DFT results

With PBEsol, we obtain for the Cu5In(100) surface (space group Cmmm, #65) (5.7 Å film) a near-Fermi-level density of states (DOS, window half-width ≈ 0.2 eV) of 0.330 states/eV per atom.

With N12-SX, we obtain for a neutral vacant Sc site (site 2 of 2) in Ga2In3N8Sc3 (space group P2/m, #10) (32-atom cell) a calculated highest occupied to lowest unoccupied eigenvalue gap of 0.000 eV, a net spin magnetic moment per cell of 3 Bohr magnetons and a maximum local spin moment of 0.270 Bohr magnetons.

With r²SCAN, we obtain for the Ca2IrSr(001) surface (space group Cmcm, #63) (13.8 Å film) a WF of 2.8 eV.

Calculations on the Cs2I4Mg(100) surface (space group I4/mmm, #139) (14.5 Å film) with LDA yield a conduction band minimum below the vacuum level of 3.1 eV.

With PBEsol, we obtain for Co8Ni2Pt (space group C2/m, #12) a ΔHf of 0.0 eV/atom.

Calculations on neutral Pb on the Zr site (8-fold site) in Pb3SbZr5 (space group P63/mcm, #193) (36-atom cell, from the pure elements) with BEEF-vdW (remark: doubtful: it includes the strain energy of another functional's geometry) yield a ΔEf of 2.4 eV.

With PET-OMAD-S (machine-learned potential), we obtain for a neutral Ca vacancy (next to 2 Al, 6 Ca and 6 Mg) in Ca6Mg5Al (space group C2/m) (24-atom cell, from the pure elements) a ΔEf of 1.2 eV.

With r²SCAN, we obtain for a neutral vacant Pd site in LaNiPdSb2 (space group P4/nmm, #129) (30-atom cell) a near-Fermi-level density of states (DOS, window half-width ≈ 0.4 eV) of 0.436 states/eV per atom.

With PBEsol, we obtain for neutral In on the Ga site in GaInMgTe4 (space group I-4, #82) (35-atom cell, from the pure elements) a ΔEf of 0.1 eV.

With MACE-MPA-0 (machine-learned potential), we obtain for a neutral Al-on-Mg antisite in Mg2Pt4AlSi3 (space group P-4m2) (40-atom cell, from the pure elements) a ΔEf of 0.9 eV.

With PBEsol, we obtain for Zn substituting for Al (next to 4 Ag and 8 Al) in NiAgAl3 (space group I4mm) (1 in 15) a near-Fermi-level density of states (DOS, window half-width ≈ 0.4 eV) of 0.398 states/eV per atom.

Calculations on the AlMg3Y3Zn2(10-10) surface (space group P-62m, #189) (6.6 Å film) with HSE06 yield a WF of 3.1 eV.

With SG4, we obtain for the Ir2MoTi3(100) surface (space group Cmmm, #65) (6.5 Å film) a near-Fermi-level density of states (DOS, window half-width ≈ 0.2 eV) of 0.910 states/eV per atom.

With PBEsol+SOC, we obtain for C2Fe4GeSc2Si (space group Amm2, #38) a calculated bandgap of 0.0 eV.

Calculations on the Cu7Rh3(110) surface (space group C2/m, #12) (7.0 Å film) with PBEsol yield a γ_surf of 2.2 J/m2.

With PBEsol, we obtain for AgS3ScSn (space group Cmcm, #63) (remark: without LO-TO splitting) a highest Γ-point phonon frequency of 339 cm-1.

Calculations on the Ga2MgTe4(101) surface (space group I-42m, #121) (21.4 Å film) with PBEsol yield a VBM depth below vacuum of 5.2 eV.

Calculations on Ta4MoC4 (space group I4/m) with PBEsol yield an elastic constant C33 of 723.0 GPa, an elastic constant C44 of 156.4 GPa, a Poisson's ratio νH in the Hill approximation of 0.227, an aggregate compressional wave velocity VP of 6.430 km s⁻¹, a polycrystalline shear wave velocity of 3.824 km s⁻¹ and a θD^el of 555.1 K.

Calculations on an As substitutional on Bi (site 1 of 2) in BiO2 (space group Pnna, #52) (1 in 16) with PBEsol yield a ΔE_sub of 0.6 eV.

Calculations on the neutral Ge self-interstitial in ordered Sn0.75Ge0.25O2 (space group Cm, #8) (36-atom cell, from the pure elements) with r²SCAN (remark: doubtful: a label or description may not fit the structure that was computed) yield a ΔEf of 1.6 eV.

Calculations on AlMo5PtRu (space group Pmm2, #25) with HSE12s yield a near-Fermi-level density of states (DOS, window half-width ≈ 0.4 eV) of 0.452 states/eV per atom.

Calculations on As3Fe4Nb2PZr2 (space group Pm, #6) with PBEsol yield an average volume per atom of 14 Å3/atom.

With LDA+U, we obtain for a Co substitutional on Ni in Li2NiO3 (space group C2/m, #12) (1 in 12) a net spin magnetic moment per cell of 1 Bohr magnetons and a maximum local spin moment of 0.885 Bohr magnetons.

With PBEsol+DMFT, we obtain for a neutral vacant Co site in Al3Co (space group P-3m1, #164) (36-atom cell) a long-time d-shell moment in the paramagnet (maximum over sites) of 0.320 Bohr magnetons and a max. instantaneous d moment of 1.384 Bohr magnetons.

Calculations on TiZn6 (space group R-3m, #166) with HSE06 yield a near-Fermi-level density of states (DOS, window half-width ≈ 0.4 eV) of 0.355 states/eV per atom.

With HSE03, we obtain for the hcp Ba(10-10) surface (15.0 Å film) (remark: doubtful: it includes the strain energy of another functional's geometry) a γ_surf of 0.3 J/m2.

With PBEsol, we obtain for neutral S on the Te site (next to 1 Ga and 2 In) in Ga2In2STe5 (space group Cm, #8) (30-atom cell, from the pure elements) a ΔEf of -0.5 eV.

Calculations on a Ti substitutional on I (site 2 of 2) in a sheet of I4InLiO12 (1 in 8) with r2SCAN+D3(BJ)-ATM yield a net spin magnetic moment per cell of 1 Bohr magnetons and a maximum local spin moment of 0.780 Bohr magnetons.

With MACE-MPA-0 (machine-learned potential), we obtain for Pd substituting for Sn in chalcopyrite CdSnP2 (space group I-42d) (1 in 8) a ΔE_sub of 0.8 eV.

Calculations on a neutral vacant Te site (site 4 of 6) in Cd2MgTe6Zn3 (space group Pmm2, #25) (24-atom cell, from the pure elements) with PBEsol yield a ΔEf of 2.9 eV.

With LDA, we obtain for the Au3La2Pd2(001) surface (space group C2/m, #12) (6.7 Å film) a calculated bandgap of 0.0 eV.

When ZrV2Ga4 (I4/mmm) is measured, a = 6.462, c = 5.207 Å. With r²SCAN, we obtain for ZrV2Ga4 (space group I4/mmm) a unit-cell parameter a of 6.434 Å, a unit cell dimension c of 5.156 Å, a density of 7.344 g/cm³, a mean distance to the closest neighbouring atom of 2.578 Å and a minimum nearest-neighbour distance of 2.534 Å.